Calculated properties

Be2Hg3Zn3S8 (P3m1); PET-OMAD-S (machine-learned potential); Hill-averaged shear modulus GH: 26.78 GPa; VRH Young's modulus: 71.16 GPa; second-order elastic constant C11: 94.50 GPa; second-order elastic constant C12: 49.44 GPa; second-order elastic constant C13: 47.84 GPa; second-order elastic constant C33: 158.2 GPa
ScGaN2 (P4/mmm); PET-OMat-S (machine-learned potential); Hill-averaged shear modulus GH: 132.0 GPa; VRH Young's modulus: 321.7 GPa; second-order elastic constant C11: 404.5 GPa; second-order elastic constant C12: 53.19 GPa; second-order elastic constant C13: 122.7 GPa; second-order elastic constant C33: 310.7 GPa
Ge3Si3N8 (R3); PET-MAD-S 1.6 (machine-learned potential); Hill-averaged shear modulus GH: 133.4 GPa; VRH Young's modulus: 338.5 GPa; second-order elastic constant C11: 458.3 GPa; second-order elastic constant C12: 152.1 GPa; second-order elastic constant C13: 117.2 GPa; second-order elastic constant C33: 503.5 GPa
stishovite (SiO2) (P42/mnm); PET-OMat-S (machine-learned potential); Hill-averaged shear modulus GH: 196.2 GPa; VRH Young's modulus: 472.3 GPa; second-order elastic constant C11: 372.4 GPa; second-order elastic constant C12: 166.2 GPa; second-order elastic constant C13: 178.7 GPa; second-order elastic constant C33: 687.7 GPa; vs expt.: shear modulus = 220 GPa (stishovite), Young's modulus = 536.2 GPa (stishovite), C11 = 453 GPa (stishovite (rutile structure), 298 K), C12 = 211 GPa (stishovite (rutile structure), 298 K), C13 = 203 GPa (stishovite (rutile structure), 298 K), C33 = 762 GPa (single crystal, Brillouin scattering)
AgNiAsCl (R3m); PET-OMat-S (machine-learned potential); Hill-averaged shear modulus GH: 13.12 GPa; VRH Young's modulus: 36.72 GPa; second-order elastic constant C11: 71.41 GPa; second-order elastic constant C12: 45.51 GPa; second-order elastic constant C13: 54.37 GPa; second-order elastic constant C33: 121.9 GPa
rhodium aluminide (P3m1); PET-OMat-S (machine-learned potential); Hill-averaged shear modulus GH: 58.58 GPa; VRH Young's modulus: 154.1 GPa; second-order elastic constant C11: 230.8 GPa; second-order elastic constant C12: 78.83 GPa; second-order elastic constant C13: 80.55 GPa; second-order elastic constant C33: 324.1 GPa
HfCrN2 (P4/mmm); PET-OMat-S (machine-learned potential); Hill-averaged shear modulus GH: 128.8 GPa; VRH Young's modulus: 323.2 GPa; second-order elastic constant C11: 402.2 GPa; second-order elastic constant C12: 149.7 GPa; second-order elastic constant C13: 104.7 GPa; second-order elastic constant C33: 457.6 GPa
antiperovskite La3InO (Pm-3m); MACE-MPA-0 (machine-learned potential); Hill-averaged shear modulus GH: 37.19 GPa; VRH Young's modulus: 94.50 GPa; second-order elastic constant C11: 120.5 GPa; second-order elastic constant C12: 42.63 GPa; second-order elastic constant C44: 36.07 GPa; VRH Poisson's ratio: 0.270
Ga4As3Sb (Amm2); PET-OMat-S (machine-learned potential); Hill-averaged shear modulus GH: 34.28 GPa; VRH Young's modulus: 84.78 GPa; VRH Poisson's ratio: 0.237; hardness (Vickers, empirical estimate): 5.177 GPa; speed of sound (longitudinal, polycrystalline): 4.406 km/s; shear sound speed (polycrystalline): 2.588 km/s
WMo3S8 (Cm); PET-OMat-S+D3(BJ) (machine-learned potential); Hill-averaged shear modulus GH: 36.32 GPa; VRH Young's modulus: 90.07 GPa; VRH Poisson's ratio: 0.240
Pt3NiGeSi3 (Pm); SevenNet-l3i5 (machine-learned potential); Hill-averaged shear modulus GH: 33.72 GPa; VRH Young's modulus: 93.92 GPa; VRH Poisson's ratio: 0.393; speed of sound (longitudinal, polycrystalline): 4.149 km/s; shear sound speed (polycrystalline): 1.743 km/s; Debye characteristic temperature from elastic data: 238.1 K
FeNiSn2 (P6/mmm); PET-OMat-S (machine-learned potential); Hill-averaged shear modulus GH: 47.01 GPa; VRH Young's modulus: 121.5 GPa; second-order elastic constant C11: 157.2 GPa; second-order elastic constant C12: 81.20 GPa; second-order elastic constant C13: 52.17 GPa; second-order elastic constant C33: 192.0 GPa